Computed values

Compound & Space group & System & Theory & Result & lab value \\
\hline
Ba₂LaAu(110) surface & P4mm, tetragonal & 5.5 Å thin film & HSEsol+SOC & work function 2.38 eV & - \\
Cu3Au-type Pt₃Sn & - & - & r2SCAN & formation energy -0.39 eV per atom & formation enthalpy = -200 kJ/mol (give or take 0.022, at 298 K, by direct calorimetry) \\